Computed values

NaLaRu2O6 in I-42m, tetragonal, (001) in-plane biaxial strain of +1.6%
functional: DFT-PBE
volume: 12.2 Å³ per atom

HfV3Si4 in Pm, monoclinic
functional: rev-vdW-DF2
volume: 14.1 Å³ per atom

Y2GeO5 in C2/c, monoclinic, (001) in-plane biaxial strain of -1.6%
functional: DFT-PBE
volume: 14.5 Å³ per atom
expt.: unstrained Y2GeO5 (C2/c): volume = 14.09 Å³/atom (300 K, diffraction)

MnCo2Ge in Fm-3m, cubic
functional: DFT-PBEsol
volume: 11.4 Å³ per atom